Compound	Symmetry	System	Functional	Remark	Result	measured
Pb3Sn2O7	I4/mmm	-	SevenNet-l3i5 (machine-learned potential)	-	lowest zone-center optical phonon frequency (negative if imaginary) -92.65 cm⁻¹	-
Ge2SbScO5	P3m1	-	rev-vdW-DF2	-	mass density 4.900 g/cm3; nearest-neighbor distance averaged over all atoms 2.040 Å; lattice parameter a 3.259 Å; lattice parameter c 14.44 Å; mean Sc-site bond distance (CN = 3) 2.041 Å	-
SiGe	P3m1	+0.75% strain applied along the [0001] axis	HSE06@PBE	-	computed minimum vertical band gap 1.056 eV	-
Ge5C3	P-43m	-	GFN1-xTB (tight binding)	-	arithmetic mean of the Voigt and Reuss shear moduli 68.82 GPa; polycrystalline Young's modulus (Hill) 173.5 GPa; C11 193.8 GPa; C12 84.07 GPa; C44 80.09 GPa	-
NaSi (sodium silicide)	C2/c	+1.6% isotropic strain within the (001) plane	SevenNet-l3i5+D3(BJ) (machine-learned potential)	-	elastic strain energy 1.288 meV atom⁻¹; average of the two in-plane principal stresses (tension taken as positive) 0.573 GPa	-
InAlAsP	Pmn21	-	PBEsol	-	mass density 4.274 g/cm3; nearest-neighbor distance averaged over all atoms 2.428 Å; lattice parameter a 4.090 Å; lattice constant b 8.151 Å; lattice parameter c 5.773 Å; mean Al-site bond distance (CN = 4) 2.441 Å	-
HfVO4	Pc	-	SevenNet-0 (machine-learned potential)	-	lowest zone-center optical phonon frequency (negative if imaginary) -39.58 cm⁻¹	-
Mg4Zn3O7	R-3m	+0.75% strain applied along the [0001] axis	LDA	-	hole effective mass m_h* harmonically averaged over directions 1.178 m_e	-
CdPTe3	C2/m	-1.5% isotropic strain within the (001) plane	PBE+D3(BJ)	doubtful: the gap is so narrow that the bands may be inverted	electron band mass 0.32 m_e	-
NaNbS2	P63/mmc	+3% isotropic strain within the (10-10) plane	r²SCAN	-	electron band mass 0.59 m_e	-
MnFe3PdNi3	P4mm	+0.5% strain applied along the [110] axis	PBE	-	magnetization M 1.76 μB/atom	-
CdMg3Te4	Cm	-	LDA	-	hole effective mass m_h* harmonically averaged over directions 0.344 m_e	-
AgPd3Zn4	R-3m	at p = 2 GPa	PET-OMat-S (machine-learned potential)	-	atomic volume 15.1 A^3/atom	-
RbK2Mn2F7	I4/mmm	+1.5% isotropic strain within the (001) plane	MACE-MPA-0 (machine-learned potential)	not the ground state	atomic volume 17.4 A^3/atom	-
Sr2ZnWO6 (strontium zinc tungstate)	P21/c	-1.5% strain applied along the [010] axis	HSE06@PBE	-	computed minimum vertical band gap 5.081 eV	-
Sr2ZnOsO6	P4/mmm	-	LDA	-	average DOS within approximately ±0.2 eV of the Fermi level 0.609 states/eV per atom	-
Sb4SeTe5	Cm	-	PET-OMat-S+D3(BJ) (machine-learned potential)	without LO-TO splitting	highest Γ-point phonon frequency 182 cm⁻¹	-
WSiC2	P63mc	-	PBEsol	doubtful: it includes the strain energy of another functional's geometry	E_f 0.31 eV/atom	-
Zn7S2Se5	R3m	-	LDA	-	electron band mass 0.11 m_e	-
Ga2AlAs3	Imm2	+2% biaxial strain in the (001) plane, other dimensions held	SevenNet-l3i5 (machine-learned potential)	without LO-TO splitting	highest Γ-point phonon frequency 311 cm⁻¹	-
Ga2S2Se	P-3m1	-	r2SCAN+D3(BJ)-ATM	-	atomic volume 22.6 A^3/atom	-
NiSnAs2	R3m	+2% strain applied along the [11-20] axis	PET-OMAD-S (machine-learned potential)	-	elastic strain energy 1.409 meV atom⁻¹; applied uniaxial stress (σ > 0 for tension) 1.012 GPa	-
SrCuP	P63/mmc	-	PBEsol	-	lattice parameter a 4.059 Å; lattice parameter c 8.422 Å; mass density 5.033 g/cm3; nearest-neighbor distance averaged over all atoms 2.613 Å	a = 4.146, c = 8.376 Å (X-ray diffraction)
Ba2LaNbO6	Pmm2	-	PBEsol	doubtful	hole effective mass m_h* harmonically averaged over directions 2.413 m_e	-